Simulation summary

* Mg3ZnO4 in C2/m: PET-OMat-S (machine-learned potential) volume 10 Å³ per atom
* L12 FePd3, ε_biax = +1.6% in the (110) plane: MEAM (force field) volume 14 Å³ per atom
* ordered Cd0.8Hg0.2Te in No. 160: DFT-LDA (remark: doubtful: the gap is so narrow that the bands may be crossed or inverted) theoretical smallest valence-to-conduction band gap at the same k-point 0.051 eV [measured: Cd0.8Hg0.2Te (alloy, F-43m): band gap 1.05 eV (300 K, optical transmission)]
* BiCuSeO in No. 129: DFT-LDA theoretical smallest valence-to-conduction band gap at the same k-point 0.411 eV
* magnesium difluoride in No. 136, same cell size and shape as MnF2: PET-OMat-S (machine-learned potential) G_VRH 28.43 GPa, Young's modulus (Voigt–Reuss–Hill average) 65.03 GPa, Poisson's ratio (Hill) 0.143, polycrystalline longitudinal sound velocity 5.230 km s⁻¹, polycrystalline transverse sound velocity 3.374 km s⁻¹, Debye temperature (elastic) 459.6 K [measured: unstrained MgF2 (rutile, P42/mnm): Poisson's ratio 0.272 (single crystal, 293 K, Hill average from single-crystal constants, ultrasonic pulse), longitudinal speed of sound 7.4 km/s (polycrystal), transverse speed of sound 4.14 km/s (polycrystal); unstrained MgF2 (tetragonal, P42/mnm): shear modulus 54.66 GPa, Young's modulus 138.5 GPa, Debye temperature 535 K (single crystal)]
* ordered Hf0.5Zr0.5O2 in No. 115: hybrid DFT (HSE06) theoretical energy band gap 5.9 eV
* MgCd2S3 (magnesium cadmium sulfide) in No. 186, ε_biax = -1% in the (10-10) plane: HSE06@PBE theoretical energy band gap 2.5 eV
* Ca2LaFeO6 in R-3, -2.4% biaxial strain in the (0001) plane: DFT (PBE) largest local spin magnetic moment μ_spin 2.317 Bohr magnetons, E_strained − E_unstrained 13.79 meV atom⁻¹, direction-averaged in-plane stress σ_ip (positive for tension) -6.958 GPa